Computed values

* La2O2(SO4) in No. 15: DFT-HSE06 calculated minimum direct energy gap 7.01 eV; vs lab value: band gap = 5.3 eV (monoclinic)
* hcp Ru: r2SCANh volume per atom 13.3 Å3/atom; vs lab value: volume = 13.57 Å³/atom (diffraction)
* AlB2-type ScB2 in No. 191: BEEF-vdW, with its ensemble's spread formation energy per atom -0.85 eV atom⁻¹; vs lab value: formation enthalpy = -307 kJ/mol (298 K, solute-solvent drop calorimetry)
* Li2GeO3 in Cmc21: DFT-HSE06 calculated VBM–CBM gap 5.71 eV; vs lab value: optical gap = 6.0 eV
* Ni3TeO6 in No. 146: RPBE longitudinal velocity of sound 6.18 km s⁻¹, S-wave velocity VS 3.28 km s⁻¹, Debye temperature TD 490 K
* HgCr2Se4 in No. 227: PBE+D3 (remark: D3 may have made this false) calculated VBM–CBM gap 0.00 eV; vs lab value: band gap = 0.8 eV (295 K, optical absorption edge)
* olivine-type Cd2GeO4: DFT-r2SCAN calculated VBM–CBM gap 1.70 eV; vs lab value: band gap = 3.15 eV (powder, photoelectrolysis spectra)
* 2H-MoSe2: DFT-PBEsol volume per atom 20.3 Å3/atom
* C15 ZrCo2 in No. 227: RPBE site-resolved spin magnetic moment of Zr 0.20 μ_B, site-resolved spin magnetic moment of Co 0.77 μ_B
* calcite-type GaBO3, r²SCAN-relaxed geometry: G0W0 and the Bethe-Salpeter equation, for the lowest exciton, which may be dark or indirect calculated optical gap E_opt 6.77 eV
* ZnSeO3 in No. 61: DFT-PBEsol volume per atom 13.4 Å3/atom; vs lab value: volume = 13.40 Å³/atom (diffraction)
* Heusler Ru2MnGa in No. 225: revPBE+D3 (remark: in its own antiferromagnetic order) net magnetic moment μ 0.00 Bohr magnetons per atom